First-principles data

Experimentally, BiKS2 (R-3m) has a volume of 27.18 Å³/atom (293 K, diffraction). At the DFT (PBE) level, α-NaFeO2-type BiKS<sub>2</sub> shows a volume of 28 A^3/atom.

At the DFT (PBE) level, OsZrP in Pnma shows a volume of 16 A^3/atom.